{"formula": "C3Nb2Ta(1 0 0) surface", "sg": "P4/nmm, no. 129", "case": "4.7 Å slab", "xc": "DFT (r2SCAN)", "average nearest-neighbor distance ⟨dNN⟩ [angstrom]": 2.172, "vertical distance between the film's topmost and bottommost nuclei [angstrom]": 3.178, "shortest interatomic distance [angstrom]": 2.115}
{"formula": "ordered Hg0.5Zn0.5Se(1 0 0) surface", "sg": "Pna21, no. 33", "case": "14.3 Å slab", "xc": "BLYP+D3", "electron affinity [eV]": 4.42}
{"formula": "BaGe2IrRu(1 0 0) surface", "sg": "I-4m2, no. 119", "case": "8.5 Å slab", "xc": "r²SCAN+SOC", "remark": "doubtful: it includes the strain energy of another functional's geometry", "E_surf [J m-2]": 1.39}
{"formula": "AgAlLaY", "sg": "P4mm, no. 99", "case": "In at the Al position, substituted fraction x = 1/8", "xc": "DFT (LDA)", "average DOS within approximately ±0.4 eV of the Fermi level [states/eV per atom]": 0.752}
{"formula": "ordered Cd0.8Hg0.2Se0.2Te0.8(0 1 0) surface", "sg": "Cm, no. 8", "case": "9.1 Å slab", "xc": "DFT (r2SCAN)", "E_surf [J m-2]": 0.25}
{"formula": "Co6IrNi5(0 0 1) surface", "sg": "Immm, no. 71", "case": "5.2 Å slab", "xc": "DFT (r2SCAN)", "average DOS within approximately ±0.2 eV of the Fermi level [states/eV per atom]": 0.727, "DOS spin polarization near EF [%]": -63.69, "maximum site-projected spin moment [μB]": 2.155}
{"formula": "Cr3MnO8", "sg": "Cm, no. 8", "xc": "DFT (r2SCAN)", "length of lattice vector a [angstrom]": 11.83, "b [angstrom]": 3.742, "c [angstrom]": 6.167, "density ρ [g/cc]": 4.328, "average nearest-neighbor distance ⟨dNN⟩ [angstrom]": 1.818, "conventional-cell β [°]": 107.7}
{"formula": "Be2CdSe3(0 1 0) surface", "sg": "Fdd2, no. 43", "case": "5.8 Å slab", "xc": "hybrid DFT (HSE06)", "theoretical bandgap [eV]": 3.15}
{"formula": "FePt5Zn4(1 1 0) surface", "sg": "P4/mmm, no. 123", "case": "6.0 Å slab", "xc": "HISS", "magnetic moment per atom [Bohr magnetons per atom]": 0.39}
{"formula": "Cu6V2S4TeSe3", "sg": "Cm", "xc": "hybrid DFT (HSE06)", "theoretical bandgap [eV]": 1.65}
{"formula": "Al3Co7Fe2", "sg": "Immm, no. 71", "xc": "PBEsol+DMFT", "maximum long-time d-shell magnetic moment in the paramagnetic phase [μB]": 2.520, "maximum short-time (τ = 0) d-shell moment [μB]": 2.747}
{"formula": "GeLa2NiO6", "sg": "C2/m, no. 12", "case": "neutral La-site vacancy, 30-atom supercell, referenced to the pure elements", "xc": "hybrid DFT (HSE06)", "remark": "not the ground state; doubtful: it includes the strain energy of another functional's geometry", "defect formation energy [eV]": 13.10}
{"formula": "AuCoIn2Sb2(11-20) surface", "sg": "R-3m, no. 166", "case": "4.4 Å slab", "xc": "DFT (r2SCAN)", "average nearest-neighbor distance ⟨dNN⟩ [angstrom]": 2.572, "vertical distance between the film's topmost and bottommost nuclei [angstrom]": 2.966, "shortest interatomic distance [angstrom]": 2.482}
{"formula": "BaGaLiP2(1 0 0) surface", "sg": "C2/m, no. 12", "case": "5.4 Å slab", "xc": "hybrid DFT (HSE06)", "E_surf [J m-2]": 0.91}
{"formula": "ordered BaAg2Ga1.5Al0.5", "sg": "C222, no. 21", "case": "neutral Al-on-Ag antisite defect (site 1 of 3), 30-atom supercell, referenced to the pure elements", "xc": "DFT (r2SCAN)", "defect formation energy [eV]": -0.54}
{"formula": "Ir5CoAl4", "sg": "P4/mmm", "xc": "DFT (PBEsol)", "magnetic moment per atom [Bohr magnetons per atom]": 0.28}
{"formula": "Se2Te", "sg": "C2, no. 5", "xc": "r²SCAN+rVV10", "median of the optical transition energies [eV]": 2.643}
{"formula": "corundum-type dititanium trioxide", "sg": "R-3c, no. 167", "case": "Hf at the Ti position, substituted fraction x = 1/16", "xc": "DFT (LDA)", "remark": "doubtful: it includes the strain energy of another functional's geometry", "ΔE_sub [eV]": -0.03}
{"formula": "Ca2Cu3Ga", "sg": "P63/mmc, no. 194", "case": "neutral Ga-site vacancy, 36-atom supercell, referenced to the pure elements", "xc": "MACE-MPA-0 (machine-learned potential)", "defect formation energy [eV]": 1.93}
{"formula": "Be3Cd2Se3Te3Zn", "sg": "P31m, no. 157", "xc": "MACE-MPA-0 (machine-learned potential)", "transverse acoustic velocity vT in polycrystalline form [km/s]": 2.264, "Debye temperature from elastic constants [K]": 256.6}
{"formula": "V3Ga2C", "sg": "P4132", "case": "In substituting for Ga, 1 in 8", "xc": "r²SCAN+rVV10+SOC", "ΔE_sub [eV]": 1.37}
{"formula": "C5Hf4MoNNb", "sg": "P1, no. 1", "xc": "HISS+SOC", "remark": "doubtful: it includes the strain energy of another functional's geometry", "formation energy referenced to the Amm2 phases of Hf4NbMoN6 and Hf4NbMoC6 [meV atom⁻¹]": -9.332}
{"formula": "Co3SiTi2", "sg": "P63/mmc, no. 194", "xc": "SOGGA", "remark": "doubtful: it includes the strain energy of another functional's geometry", "ΔEf [eV/atom]": -0.70}
{"formula": "B2 RuV", "case": "Sb at the vanadium position, substituted fraction x = 1/16", "xc": "PET-OMat-S (machine-learned potential)", "ΔE_sub [eV]": 0.43}
{"formula": "dysprosium oxysulfide (Dy2O2S)", "sg": "P-3m1, no. 164", "xc": "hybrid DFT (HSE06)", "magnetic moment per atom [Bohr magnetons per atom]": 2.00}
{"formula": "black phosphorus (P)", "measured": "band gap = 0.32 eV (absorption edge from polarised infrared reflection)", "xc": "LC-ωPBE", "theoretical largest energy gap near the Fermi level [eV]": 4.705, "theoretical energy gap between occupied and unoccupied states [eV]": 4.705}
{"formula": "Ag3F6K", "sg": "Cmmm, no. 65", "xc": "DFT (r2SCAN)", "mean atomic volume [Å³ per atom]": 16.4}
{"formula": "AlCNOTi4", "sg": "Imm2, no. 44", "xc": "r²SCAN+rVV10", "remark": "doubtful: it includes the strain energy of another functional's geometry", "formation energy referenced to the P-6m2 phases of Ti4AlC2O and Ti4AlN2O [meV atom⁻¹]": -27.20}
{"formula": "BrSbSr2", "case": "(001) surface slab, ≈10-Å-thick layer, film plane {100} in the underlying cubic frame", "xc": "hybrid DFT (HSE06)", "theoretical smallest direct gap [eV]": 1.625}
{"formula": "InO3Sb", "sg": "R-3, no. 148", "case": "2D sheet, 2 monolayers", "xc": "rev-vdW-DF2", "electron affinity [eV]": 2.59}
{"formula": "Ca6Se8Zr", "sg": "Fm-3m, no. 225", "case": "neutral interstitial H, 30 atoms per supercell", "xc": "hybrid DFT (HSE06)", "remark": "doubtful", "total magnetization of the cell [μB]": 0.500, "maximum site-projected spin moment [μB]": 0.109}
{"formula": "LaP2Rh2", "sg": "P3221, no. 154", "case": "neutral Rh self-interstitial, 30-atom supercell, referenced to the pure elements", "xc": "PET-MAD-S 1.6 (machine-learned potential)", "defect formation energy [eV]": 0.46}